First-principles data

formula; symmetry; case; theory; remark; result; measured
ordered Rb₁.₅K₀.₅S; P4̄m2, tetragonal; -; PET-MAD-S 1.6 (machine-learned potential); -; lowest optical phonon at the zone centre (negative if imaginary) 56.55 cm⁻¹; -
SiSn; P3m1; +1.2% biaxial strain in the (10-10) plane; HISS; -; density of states within about 0.2 eV of the Fermi level 0.087 states/eV per atom; -
Sn₂ZrS₄Se₂; P3m1, trigonal; -; r2SCAN+D3(BJ); -; theoretical band gap 0.90 eV; -
YMg₂Si₂; P4/mmm, tetragonal; +0.8% biaxial strain in the (001) plane; HSEsol; -; lowest optical phonon at the zone centre (negative if imaginary) 145.5 cm⁻¹; -
RbMgInCl6; P312; -; r2SCAN+rVV10; -; theoretical band gap 4.51 eV; -
beta-PbO₂; -; +2.4% biaxial strain in the (100) plane; PET-OMAD-S (machine-learned potential); -; lowest optical phonon at the zone centre (negative if imaginary) 83.93 cm⁻¹; -
Nb₄Ti₂CN₅; P3m1, trigonal; -; r2SCAN meta-GGA; -; "density 7.143 g/cm³; mean distance to the nearest neighbour 2.194 Å; lattice constant a 2.955 Å; lattice constant c 16.89 Å; mean distance from the Nb site to its 6 nearest neighbours 2.223 Å"; -
BaAs₂Bi; C2/m, monoclinic; -; DFT-LDA; -; formation energy -0.53 eV/atom; -
ordered Zn₁.₅Cd₀.₅OS; C2, monoclinic; +2% biaxial strain in the (001) plane; r2SCAN meta-GGA; -; volume 16.6 Å³/atom; -
CaRuO4; I41/a; -; HSE06 hybrid DFT; -; volume 13.1 Å³/atom; -
Ga₃Cu₃S₃Te₂Se; P31m, trigonal; -; r2SCAN+D3(BJ); -; volume 22.6 Å³/atom; -
zinc-blende GaN; F4̄3m, cubic; +3.6% shear strain between [110] and [001]; r2SCAN meta-GGA; -; "mean distance to the nearest neighbour 1.939 Å; shortest distance from Ga to its first shell of neighbours 1.939 Å; longest distance from Ga to its first shell of neighbours 1.965 Å"; -
ordered Mg₀.₇₅Zn₀.₂₅O; Pmmm, orthorhombic; -1.2% biaxial strain in the (001) plane; r2SCAN meta-GGA; -; volume 9.2 Å³/atom; -
ZnCa₃O₄; Cmmm, orthorhombic; -1.6% uniaxial strain along [001]; optB88-vdW; -; volume 12.8 Å³/atom; -
TaTiW6; P4/mmm; -; r2SCAN meta-GGA; doubtful; density of states within about 0.2 eV of the Fermi level 0.564 states/eV per atom; -
1T-SnSe₂; P3̄m1, trigonal; +4.5% uniaxial strain along [11-20]; HSE06+D3(BJ); -; theoretical band gap 0.77 eV; unstrained SnSe2 (P-3m1): band gap = 1.2 eV (300 K, optical absorption)
Co₆FeMnB₄; Amm2, orthorhombic; -; DFT (PBEsol); -; "density of states within about 0.4 eV of the Fermi level 0.924 states/eV per atom; spin polarisation near the Fermi level -33.03 %; shear modulus (Hill average) 120.6 GPa; Young's modulus (Hill average) 314.2 GPa; highest zone-centre vibration of the computed cell 571.2 cm⁻¹; largest spin moment on one atom 2.138 μB"; -
GaCuPtIr; F4̄3m, cubic; -; DFT (PBEsol); -; elastic Debye temperature 295.0 K; -
PtSi2; Pnnm; -; r2SCAN meta-GGA; -; density of states within about 0.2 eV of the Fermi level 0.300 states/eV per atom; -
BiSn₆Au₃Sb₂; C2/m, monoclinic; -; DFT (PBEsol); -; lowest optical phonon at the zone centre (negative if imaginary) 33.00 cm⁻¹; -
ZnRu₂W; P4/mmm, tetragonal; -; r2SCAN+D3(BJ)-ATM+SOC; -; "density of states within about 0.2 eV of the Fermi level 0.485 states/eV per atom; mean Fermi velocity 3.915 10⁵ m/s"; -
TeSe₂; C2/m, monoclinic; -3% biaxial strain in the (100) plane; rev-vdW-DF2; -; volume 30.7 Å³/atom; -
CdAg₂SiS₂Se₂; Fmm2, orthorhombic; -; LAK; -; electron effective mass 0.19 m_e; -
MoNi5; Cmmm; -; r2SCAN meta-GGA; -; "density of states within about 0.2 eV of the Fermi level 0.876 states/eV per atom; shear modulus (Hill average) 102.0 GPa; Young's modulus (Hill average) 268.0 GPa; Poisson's ratio (Hill average) 0.313; longitudinal speed of sound in a polycrystal 6.247 km/s; transverse speed of sound in a polycrystal 3.256 km/s"; -
SnNiCu₂; P4/mmm, tetragonal; -; MACE-MPA-0 (machine-learned potential); -; "shear modulus (Hill average) 46.30 GPa; Young's modulus (Hill average) 123.8 GPa; elastic constant C11 165.4 GPa; elastic constant C12 115.6 GPa; elastic constant C13 98.19 GPa; elastic constant C33 186.4 GPa"; -
RbIO₃; Pmn2₁, orthorhombic; on the lattice of CsIO3; PBE0-1/3+SOC; -; theoretical smallest direct gap 5.885 eV; unstrained RbIO3 (R3m): band gap = 4.0 eV (powder)
In₈Mg; I4/mmm, tetragonal; -; HSE06 hybrid DFT; -; formation energy -0.02 eV/atom; -
Al₃Au₂Sr; P6/mmm, hexagonal; -; DFT (PBEsol); -; "resistivity times mean free path, ρλ (in the basal plane) 13.12 10⁻¹⁶ Ω m²; resistivity times mean free path, ρλ (along c) 13.49 10⁻¹⁶ Ω m²; Poisson's ratio (Hill average) 0.277; longitudinal speed of sound in a polycrystal 4.368 km/s; transverse speed of sound in a polycrystal 2.425 km/s; elastic Debye temperature 298.2 K"; -
NiCaSi₂; P6₃/mmc, hexagonal; -; SOGGA; -; lowest optical phonon at the zone centre (negative if imaginary) 95.24 cm⁻¹; -
Ga₂InNSb₂; Cm, monoclinic; -; PET-MAD-S 1.6 (machine-learned potential); -; formation energy -0.02 eV/atom; -
TiPbF₆; Fm3̄m, cubic; -; DFT (PBEsol); -; formation energy -3.04 eV/atom; -
W₄SnS₃Se₇; P3m1, trigonal; -; rVV10; -; "density of states within about 0.4 eV of the Fermi level 0.481 states/eV per atom; shear modulus (Hill average) 25.43 GPa; Young's modulus (Hill average) 63.99 GPa; elastic constant C11 125.6 GPa; elastic constant C12 19.97 GPa; elastic constant C13 22.91 GPa"; -